When orthorhombic SrCaIr2Fe2Sn4 (C222) is calculated with r2SCAN+rVV10 (remark: not the ground state), the enthalpy of formation is -0.24 eV/atom.
We ran BEEF-vdW on trigonal Ca2Ga2S5 (P-3m1) and found that its enthalpy of formation is -1.37 eV/atom.
We ran SCAN+rVV10 on monoclinic yttrium bromide (YBr3) (C2/m) and found that its enthalpy of formation is -2.34 eV/atom. Experiment gives YBr3 (R-3) a formation enthalpy of -845.6 kJ/mol (298 K, solution calorimetry in 4 N HX).
When trigonal Ga2B4As3Bi3 (P3m1) is calculated with HSE06 (remark: doubtful: it includes the strain energy of another functional's geometry), the enthalpy of formation is 0.30 eV/atom.
We ran vdW-DF3-opt1 on rhombohedral TiTa2Nb3C3 (R3) and found that its enthalpy of formation is -0.61 eV/atom.
We ran r2SCAN+SOC on tetragonal Ag2HgSnTe4 (I-42m) and found that its enthalpy of formation is -0.18 eV/atom.
When orthorhombic TaWMo2As4 (Pmm2) is calculated with r2SCAN+D3(BJ)-ATM, the enthalpy of formation is -0.28 eV/atom.
We ran SOGGA on YRh2Zn3 (P6/mmm) and found that its enthalpy of formation is -0.51 eV/atom.
We ran HSE06 on trigonal Al3NP2 (P3m1) and found that its enthalpy of formation is -0.68 eV/atom.
We ran r²SCAN on Ta4MoW5 (P4/mmm) and found that its enthalpy of formation is -0.10 eV/atom.
We ran PBEsol on rhombohedral Au6TeO6 (R-3) and found that its enthalpy of formation is -0.13 eV/atom.
We ran rVV10 on NbSn3S2Se6 (P3m1) (remark: doubtful: it relaxed to a cell whose proportions differ from the given one's by over 8%) and found that its enthalpy of formation is -0.27 eV/atom.
We ran PET-OMAD-S (machine-learned potential) on orthorhombic Ba2MgS3 (Immm) and found that its enthalpy of formation is -1.76 eV/atom.
When tetragonal KNaZn2P2 (P4mm) is calculated with LDA, the enthalpy of formation is -0.43 eV/atom.
We ran r²SCAN on MgCd4S2Te3 (R3m) and found that its enthalpy of formation is -0.74 eV/atom.
We ran PBEsol on Ca3P2O8 (C2/m) (remark: doubtful: it relaxed to a cell whose proportions differ from the given one's by over 8%) and found that its enthalpy of formation is -2.95 eV/atom. In the lab, Ca3P2O8 (β (low-temperature form), R3c) shows a formation enthalpy of -984.9 kcal/mol, or -3.285 eV/atom (298 K).
We ran PET-MAD-S 1.6 (machine-learned potential) on hexagonal ZrNbGaC (P-6m2) and found that its enthalpy of formation is -0.74 eV/atom.
When trigonal Sr3STe2 (P-3m1) is calculated with PBEsol, the enthalpy of formation is -1.87 eV/atom.
When trigonal LaZrNbO6 (P312) is calculated with r2SCAN+D3(BJ)-ATM, the enthalpy of formation is -3.48 eV/atom.
When rhombohedral KZn2BS3Cl2 (R32) is calculated with r²SCAN, the enthalpy of formation is -1.14 eV/atom.
When InAlPAs (P-4m2) is calculated with PET-OMAD-S (machine-learned potential), the enthalpy of formation is -0.33 eV/atom.
We ran r²SCAN on tetragonal SrAg2Sn2 (I4/mmm) and found that its enthalpy of formation is -0.38 eV/atom.
We ran LDA on ScZn2 (Cmmm) (remark: doubtful: it includes the strain energy of another functional's geometry) and found that its enthalpy of formation is -0.38 eV/atom.
We ran optB88-vdW on monoclinic PdSnSeS2 (C2/m) and found that its enthalpy of formation is -0.37 eV/atom.